Simulation summary

[PET-MAD-S 1.6 (machine-learned potential)] MgCd2S3 (P63mc), -1% equibiaxial strain in (10-10): volume = 24.3 Å³ per atom
[Stillinger-Weber (force field)] CdHgTe2 (P-4m2), +2% [100] uniaxial strain, lateral dimensions fixed: energy relative to the unstrained structure = 2.786 meV atom⁻¹, σ (uniaxial, tension positive) = 1.306 GPa
[PET-MAD-S 1.6 (machine-learned potential)] Cs2Pb2Cl3Br3 (P-4m2), at 2 gigapascals: volume = 36.4 Å³ per atom
[PET-OMAD-S (machine-learned potential)] spinel CoNi2S4 (Fd-3m), -1.2% equibiaxial strain in (001): energy relative to the unstrained structure = 4.202 meV atom⁻¹, average in-plane stress (tensile positive) = -3.762 GPa
[LDA+SOC] Ge8SSe7 (Pm), +1.5% equibiaxial strain in (001): calculated minimum vertical band gap = 0.822 eV
[PBEsol] CsInNb2O7 (P4/mmm): enthalpy of formation = -2.21 eV per atom
[PBEsol] KF (Fm-3m): Hill-averaged Poisson ratio = 0.272, aggregate compressional wave velocity V_P = 4.739 km/s, transverse elastic wave velocity in the polycrystal = 2.654 km/s, Debye characteristic temperature from elastic data = 331.9 K; vs lab value: Poisson's ratio 0.28, longitudinal speed of sound 4.63 km/s (rock salt, 300 K, Hill average of single-crystal constants, ultrasonic pulse), transverse speed of sound 2.548 km/s (NaCl structure, polycrystal, derived from elastic constants and density, VRH average), Debye temperature 336 K (cubic)
[Buckingham (force field)] TiO2 (titanium dioxide) (P3221), uniaxial strain ε = -0.8% along [1-100]: volume = 21.4 Å³ per atom; vs lab value: unstrained TiO2 (P42/mnm): volume 10.41 Å³/atom (diffraction)
[PBEsol] CuPt-type InGaAs2, +3.6% equibiaxial strain in (0001): lattice parameter a = 4.311 Å, length of lattice vector c = 20.04 Å, ρ_calc = 5.167 g/cc, avg. NN distance r_NN = 2.538 Å, shortest In–X distance (X in the first shell) = 2.637 Å, maximum first-shell bond length around indium = 2.637 Å
[LDA] Cr2As (P4/nmm): net spin moment = 0.00 Bohr magnetons per atom
[r2SCAN] AgCuAl (C2/m), under biaxial strain of +3% in the (001) plane, other dimensions fixed: average DOS within approximately ±0.2 eV of the Fermi level = 0.237 states/eV per atom, average in-plane stress (tensile positive) = 6.726 GPa
[PBEsol] Cs3ZnCl5 (I4/mcm), +3% [110] uniaxial strain, lateral dimensions fixed: energy relative to the unstrained structure = 1.595 meV atom⁻¹, σ (uniaxial, tension positive) = 0.608 GPa
[PBEsol+SOC] Ni (nickel) (I4/mmm): average DOS within approximately ±0.2 eV of the Fermi level = 1.414 states/eV per atom, avg. Fermi velocity v_F = 3.052 10⁵ m/s, max. atomic spin moment m_s = 0.594 Bohr magnetons; vs lab value: Ni (fcc, Fm-3m): ordered moment 0.6 μB (for Ni, 0 K, neutron diffraction)
[AM05] FeSi-type RuSi (P213), +3% biaxial strain in the (001) plane: lowest q = 0 optical phonon frequency ν_opt (minus sign if imaginary) = 154.3 cm-1
[GFN1-xTB (tight binding)] β-Si3N4 (P63/m), +2.4% uniaxial strain along [1-100]: reciprocal of the direction-averaged inverse hole effective mass = 1.742 m₀, energy relative to the unstrained structure = 4.757 meV atom⁻¹, σ (uniaxial, tension positive) = 5.695 GPa
[SCAN] KNaSe (F-43m) (remark: without LO-TO splitting): highest phonon wavenumber at q = 0 (without LO–TO splitting) = 155 cm-1
[PBEsol] RbSr3AsSe2 (P4/mmm): volume = 35.7 Å³ per atom
[PBE] HgSn2 (Fm-3m) (remark: doubtful): average DOS within approximately ±0.2 eV of the Fermi level = 0.366 states/eV per atom, avg. Fermi velocity v_F = 7.190 10⁵ m/s
[SevenNet-0 (machine-learned potential)] arsenopyrite-type cobalt diantimonide, uniaxial strain ε = +2.4% along [100]: volume = 20.6 Å³ per atom
[MEAM (force field)] AlN (Fm-3m), +0.8% biaxial strain in the (111) plane: lowest q = 0 optical phonon frequency ν_opt (minus sign if imaginary) = 420.0 cm-1
[PBE] NaRu3Si2 (P6/mmm) (remark: doubtful: it includes the strain energy of another functional's geometry): enthalpy of formation = -0.02 eV per atom
[PBEsol] Hf2Zr2TiN5 (R-3m), -1% biaxial strain in the (0001) plane: volume = 11.0 Å³ per atom
[PBEsol] Cu5Zn2O7 (C2/m): ρ_calc = 7.156 g/cc, avg. NN distance r_NN = 2.074 Å, lattice parameter a = 9.407 Å, cell length b = 4.196 Å, length of lattice vector c = 6.667 Å, interaxial angle β in the conventional cell = 98.63 °
[PBE] monoclinic WO3 (P21/c), -0.8% uniaxial strain along [100]: lattice parameter a = 7.671 Å, cell length b = 7.608 Å, length of lattice vector c = 7.851 Å, ρ_calc = 6.722 g/cc, avg. NN distance r_NN = 1.811 Å, shortest O–X distance (X in the first shell) = 1.786 Å; vs lab value: WO3 (monoclinic, P21/c): a = 7.297, b = 7.528, c = 7.68 Å (powder, P21/n setting, XRD Rietveld refinement, on the paper's own axes); unstrained WO3 (P21/c): density 7.16 g/cm³ (crystalline, approximate)